DFT results

AlB2-type TiB<sub>2</sub>; optPBE-vdW (remark: doubtful); c-axis Drude plasma frequency 3.332 eV
Pt<sub>3</sub>Ag [I4/mmm]; DFT-PBEsol (remark: doubtful); c-axis Drude plasma frequency 4.656 eV
PtNiAl<sub>2</sub> [I-4m2]; DFT-PBEsol; c-axis Drude plasma frequency 4.123 eV; directionally averaged resistivity–mean free path product 13.48 10⁻¹⁶ Ω m²; basal-plane resistivity scaling figure of merit (ρ<sub>0λ</sub>) 11.53 10⁻¹⁶ Ω m²; ρλ along the c-axis 20.35 10⁻¹⁶ Ω m²; total-energy difference E − E_Fm-3m 41.09 meV atom⁻¹; Poisson's ratio ν<sub>H</sub> in the Hill approximation 0.370
BaCaAu<sub>2</sub>Ag<sub>2</sub> [P-3m1]; DFT-r2SCAN (remark: doubtful); c-axis Drude plasma frequency 3.001 eV; ρλ along the c-axis 39.85 10⁻¹⁶ Ω m²
NbAg<sub>2</sub>Cu [P4/mmm], on the lattice of NbRu2Cu; DFT-r2SCAN; c-axis Drude plasma frequency 4.845 eV; directionally averaged resistivity–mean free path product 9.949 10⁻¹⁶ Ω m²; basal-plane resistivity scaling figure of merit (ρ<sub>0λ</sub>) 10.60 10⁻¹⁶ Ω m²; ρλ along the c-axis 8.868 10⁻¹⁶ Ω m²
BaAu2In [R-3m]; DFT-PBEsol (remark: doubtful); c-axis Drude plasma frequency 3.228 eV; ρλ along the c-axis 26.52 10⁻¹⁶ Ω m²
Ti3Sn [I4/mmm]; SOGGA (remark: doubtful); c-axis Drude plasma frequency 3.026 eV; ρλ along the c-axis 13.49 10⁻¹⁶ Ω m²
CdZr<sub>2</sub>Au<sub>3</sub> [P4/mmm]; DFT-r2SCAN (remark: doubtful); c-axis Drude plasma frequency 4.053 eV
SrPdP [P6<sub>3</sub>/mmc]; DFT-PBEsol (remark: doubtful); c-axis Drude plasma frequency 1.137 eV; ρλ along the c-axis 90.41 10⁻¹⁶ Ω m²
Y<sub>3</sub>In<sub>2</sub>Al [P4/mmm]; DFT-r2SCAN (remark: doubtful); c-axis Drude plasma frequency 2.614 eV
BaCuSiGe<sub>2</sub> [I4mm]; DFT-r2SCAN (remark: doubtful); c-axis Drude plasma frequency 2.265 eV; ρλ along the c-axis 69.09 10⁻¹⁶ Ω m²
YTi<sub>2</sub> [R-3m]; DFT-PBEsol (remark: doubtful); c-axis Drude plasma frequency 2.991 eV
WC-type NbN; DFT (LDA) (remark: doubtful); c-axis Drude plasma frequency 1.540 eV [experiment: NbN (Fm-3m): plasma energy 8.89 eV (film, Drude-Lorentz fit to a published dielectric function)]
VZnGa<sub>2</sub> [P4/mmm]; DFT-r2SCAN; c-axis Drude plasma frequency 5.498 eV; directionally averaged resistivity–mean free path product 11.69 10⁻¹⁶ Ω m²; basal-plane resistivity scaling figure of merit (ρ<sub>0λ</sub>) 11.94 10⁻¹⁶ Ω m²; ρλ along the c-axis 11.21 10⁻¹⁶ Ω m²
IrNi [P4/mmm], on the lattice of IrRh; DFT-r2SCAN; c-axis Drude plasma frequency 5.991 eV; directionally averaged resistivity–mean free path product 5.549 10⁻¹⁶ Ω m²; basal-plane resistivity scaling figure of merit (ρ<sub>0λ</sub>) 5.098 10⁻¹⁶ Ω m²; ρλ along the c-axis 6.741 10⁻¹⁶ Ω m²
TaMoW<sub>3</sub> [I4mm]; DFT-PBEsol (remark: doubtful); c-axis Drude plasma frequency 5.982 eV